First-principles data

Task: estimate the hybrid DFT (HSE06) result for Al5GaSb5As (space group P1).
Answer: mean atomic volume 28 A^3/atom

Task: estimate the MACE-MPA-0 (machine-learned potential) result for Pd5Al (space group Pmmn).
Answer: mean atomic volume 15 A^3/atom

Task: estimate the DFT (r2SCAN) result for Pb6SnSSe6 (space group R3m).
Answer: mean atomic volume 29 A^3/atom

Q: What does SevenNet-l3i5 (machine-learned potential) give for InSiO3 (space group P-31m)?
A: The mean atomic volume is 14 A^3/atom.

Task: estimate the BEEF-vdW result for Ba2LiAg3Sn4 (space group P-4m2).
Answer: mean atomic volume 28 A^3/atom

Task: estimate the MACE-MPA-0 (machine-learned potential) result for Ti2SiMoC4 (space group P3m1).
Answer: mean atomic volume 12 A^3/atom

Task: estimate the TPSS result for Au2SnSb (space group P-6m2).
Answer: mean atomic volume 24 A^3/atom

Experimentally, TiCr2 (P63/mmc) at ambient pressure has a volume of 14.05 Å³/atom (diffraction).
Q: What does PET-OMAD-S (machine-learned potential) give for α-TiCr2 (at 8 GPa)?
A: The mean atomic volume is 12 A^3/atom.

Q: What does PET-OMAD-S (machine-learned potential) give for Na2ZnSnSSe3 (space group Cm)?
A: The mean atomic volume is 25 A^3/atom.

Task: estimate the DFT (r2SCAN) result for TiPd2Ag4 (space group C2/m) (at 20 GPa).
Answer: mean atomic volume 15 A^3/atom

Task: estimate the DFT (r2SCAN) result for Cu8AgAu (space group P2/m).
Answer: mean atomic volume 13 A^3/atom

Task: estimate the DFT-PBEsol result for Ta4Mo2C3 (space group P3m1).
Answer: mean atomic volume 13 A^3/atom

Experiment gives unstrained SnTe (Fm-3m) a volume of 31.45 Å³/atom (diffraction).
Q: What does PET-MAD-S 1.6 (machine-learned potential) give for rock-salt SnTe (space group Fm-3m) (-0.8% uniaxial strain along [001])?
A: The mean atomic volume is 32 A^3/atom.

Task: estimate the SOGGA result for FrMnBi (space group P4/nmm).
Answer: mean atomic volume 34 A^3/atom

Q: What does OFR2 give for Ga2AlNAs2 (space group P-3m1)?
A: The mean atomic volume is 15 A^3/atom.

Task: estimate the hybrid DFT (HSE06) result for Sc5Ag4Si (space group P4/mmm).
Answer: mean atomic volume 20 A^3/atom

Experiment gives Ca2GeO4 (Pnma) a volume of 14.46 Å³/atom (295 K, diffraction).
Task: estimate the MACE-MPA-0 (machine-learned potential) result for K2NiF4-type calcium orthogermanate.
Answer: mean atomic volume 12 A^3/atom

Q: What does SevenNet-0+D3(BJ) (machine-learned potential) give for HfPtO4 (space group Cmmm) (started as Cmmm)?
A: The mean atomic volume is 12 A^3/atom.

In the lab, NiAs2 (Pnnm) shows a volume of 16.29 Å³/atom (diffraction).
Q: What does PET-OMat-S (machine-learned potential) give for rammelsbergite (nickel diarsenide)?
A: The mean atomic volume is 17 A^3/atom.

Q: What does PET-MAD-S 1.6 (machine-learned potential) give for Ba2SiTeSe3 (space group P2_1/m)?
A: The mean atomic volume is 32 A^3/atom.

Q: What does PET-OMat-S (machine-learned potential) give for MnFe3Pd3Ni (space group Pmm2) (at 8 GPa)?
A: The mean atomic volume is 12 A^3/atom.

Experimentally, ZnFe2O4 (Fd-3m) has a volume of 10.74 Å³/atom (diffraction).
Q: What does DFT-PBEsol give for ZnFe2O4 (space group Imma)?
A: The mean atomic volume is 10 A^3/atom.

In experiments on unstrained Na2SeO4 (Fddd), the volume is 13.94 Å³/atom (diffraction).
Q: What does DFT-PBEsol give for Na2SeO4 (sodium selenate) (space group Cmcm) (+1.5% uniaxial strain along [010])?
A: The mean atomic volume is 14 A^3/atom.

As measured, unstrained Co3Sn2S2 (R-3m) has a volume of 15.54 Å³/atom (diffraction).
Task: estimate the PET-OMat-S (machine-learned potential) result for Co3Sn2S2 (space group R-3m) (-1% biaxial strain in the (10-10) plane).
Answer: mean atomic volume 16 A^3/atom